r2SCAN predicts that TaP<sub>2</sub>BiO<sub>10</sub> [Cm] (at p = 8 GPa) has an a of 8.282 Å, a unit-cell parameter b of 6.724 Å, a lattice parameter c of 6.555 Å, a calculated density of 6.641 g cm⁻³, an average nearest-neighbor distance ⟨d<sub>NN</sub>⟩ of 1.679 Å and an avg. NN distance at the P site (6 neighbors) of 1.799 Å. In experiments on unstrained NbNi3 (D022, I4/mmm), a = 3.62, c = 7.41 Å. r2SCAN predicts that gamma''-NbNi<sub>3</sub> [I4/mmm] (uniaxial strain ε = -2% along [001]) has an a of 3.631 Å, a lattice parameter c of 7.270 Å, a calculated density of 9.320 g cm⁻³, an average nearest-neighbor distance ⟨d<sub>NN</sub>⟩ of 2.568 Å, a shortest bond length from Ni to its first coordination sphere of 2.568 Å and a first-shell Ni bond distance (max.) of 2.569 Å. r2SCAN+D3(BJ) gives PtNb<sub>2</sub>S<sub>6</sub> [C2/m] an a of 11.84 Å, a unit-cell parameter b of 3.271 Å, a lattice parameter c of 9.916 Å, a calculated density of 5.507 g cm⁻³, an average nearest-neighbor distance ⟨d<sub>NN</sub>⟩ of 2.396 Å and a cell angle beta (conventional cell) of 115.8 degrees. r2SCAN predicts that FeCo<sub>3</sub>Ni<sub>4</sub> [Immm] (-0.8% biaxial strain parallel to (100)) has an a of 3.520 Å, a unit-cell parameter b of 3.529 Å, a lattice parameter c of 13.79 Å, a calculated density of 9.063 g cm⁻³, an average nearest-neighbor distance ⟨d<sub>NN</sub>⟩ of 2.448 Å and a shortest bond length from Co to its first coordination sphere of 2.458 Å. PBEsol gives CoNi2Pd [P4/mmm] (-1% biaxial strain in the (001) plane) an a of 2.537 Å, a lattice parameter c of 7.107 Å, a calculated density of 10.26 g cm⁻³, an average nearest-neighbor distance ⟨d<sub>NN</sub>⟩ of 2.457 Å, a shortest bond length from Co to its first coordination sphere of 2.430 Å and a first-shell Co bond distance (max.) of 2.537 Å. r2SCAN predicts that PdAu<sub>5</sub>Cu<sub>4</sub> [Cmmm] has an a of 4.010 Å, a unit-cell parameter b of 18.53 Å, a lattice parameter c of 4.003 Å, a calculated density of 15.03 g cm⁻³ and an average nearest-neighbor distance ⟨d<sub>NN</sub>⟩ of 2.663 Å. r2SCAN gives MgCuSTe [P4/mmm] an a of 3.727 Å, a lattice parameter c of 5.732 Å, a calculated density of 5.164 g cm⁻³, an average nearest-neighbor distance ⟨d<sub>NN</sub>⟩ of 2.635 Å, a shortest bond length from Mg to its first coordination sphere of 2.635 Å and a first-shell Mg bond distance (max.) of 2.866 Å. As measured, unstrained ZrH (P42/mmc) has a = 3.243, c = 4.948 Å (diffraction). r2SCAN gives γ-ZrH [P4<sub>2</sub>/mmc] (+0.8% biaxial strain parallel to (001)) an a of 3.279 Å, a lattice parameter c of 4.925 Å, a calculated density of 5.786 g cm⁻³, an average nearest-neighbor distance ⟨d<sub>NN</sub>⟩ of 2.050 Å, a shortest bond length from Zr to its first coordination sphere of 2.050 Å and a first-shell Zr bond distance (max.) of 2.050 Å.